{"compound": "NaAg2ScCl6", "space_group": "R-3", "method": "LDA", "formation enthalpy [eV/atom]": -1.6}
{"compound": "ε-FeSi-type nickel monosilicide", "system": "-2.4% uniaxial deformation along [111]", "method": "HSE", "mean density of states in a window of roughly ±0.2 eV centred on E_F [states/eV per atom]": 0.235, "strain energy [meV/atom]": 4.444, "uniaxial stress σ (positive in tension) [GPa]": -4.654}
{"compound": "scheelite strontium tungstate", "space_group": "I41/a", "system": "+0.8% uniaxial deformation along [110]", "method": "r²SCAN", "remark": "without LO-TO splitting", "highest optical phonon frequency at Γ [cm-1]": 932, "experiment": "unstrained SrWO4 (I41/a): highest zone-centre phonon 921 cm⁻¹ (room-temperature Raman scattering)"}
{"compound": "trigonal AlSCl", "space_group": "P3m1", "system": "+0.5% uniaxial deformation along [1-100]", "method": "LDA", "average volume per atom [Å³/atom]": 22}
{"compound": "tetragonal Pd5SnSe2", "space_group": "I4/mmm", "system": "(001) biaxial strain, ε = +3%", "method": "r²SCAN+D3(BJ)-ATM", "remark": "doubtful", "strain energy [meV/atom]": 8.897}
{"compound": "2H-TaS2", "space_group": "P63/mmc", "system": "+3% uniaxial strain along [11-20], other dimensions held", "method": "rVV10", "remark": "without LO-TO splitting", "highest optical phonon frequency at Γ [cm-1]": 379, "experiment": "unstrained TaS2 (2H, P63/mmc): highest zone-centre phonon 400 cm⁻¹ (Raman spectroscopy)"}
{"compound": "tetragonal PtCdAg2", "space_group": "P4mm", "method": "r²SCAN", "remark": "doubtful", "electron-phonon resistivity at 300 K [μΩ cm]": 4}
{"compound": "tetragonal cupric oxide (CuO)", "space_group": "P42/mmc", "system": "+2.4% uniaxial deformation along [001]", "method": "GGA-PBEsol", "basal-plane ρ_e-ph at room temperature [μΩ cm]": 43.65, "ρ_ph(300 K) along c [μΩ cm]": 21.09, "λ_ep": 0.402, "conduction-electron mean free path at room temperature [nm]": 3.849}